DFT results

tetragonal tungsten trioxide (space group P4/nmm), +2.25% uniaxial strain parallel to [001] / GGA-PBEsol / V/N: 14.1 Å³ per atom [lab value: unstrained WO3 (P4/nmm): volume 13.83 Å³/atom (diffraction)]
cubic B6 Ni20 Sn3 (space group Fm-3m), -3% uniaxial strain parallel to [111] / PET-OMat-S (machine-learned potential) / V/N: 10.4 Å³ per atom [lab value: unstrained B6 Ni20 Sn3 (Fm-3m): volume 10.26 Å³/atom (diffraction)]
rhombohedral As1 In2 P1 (space group R3m), +3% uniaxial strain parallel to [11-20] / GGA-PBEsol / V/N: 27.1 Å³ per atom
1T-hafnium diselenide / LDA / V/N: 23.1 Å³ per atom
trigonal As2 Ga1 In3 Sb2 (space group P3m1) / GGA-PBEsol / V/N: 30.0 Å³ per atom
titanium dioxide-II, ε_biax = -1.2% in the (010) plane / PET-OMat-S (machine-learned potential) / V/N: 10.4 Å³ per atom [lab value: unstrained TiO2 (P42/mnm): volume 10.41 Å³/atom (diffraction)]
tetragonal Co6 Fe1 Mn1 (space group P4/mmm), 3 GPa / GGA-PBEsol / V/N: 10.1 Å³ per atom
MgAg (space group R-3m), -1.5% biaxial strain in the (0001) plane / EAM (force field) (remark: doubtful: it relaxed to a cell whose proportions differ from the given one's by over 8%) / V/N: 19.1 Å³ per atom [lab value: unstrained MgAg (Pm-3m): volume 17.64 Å³/atom (diffraction)]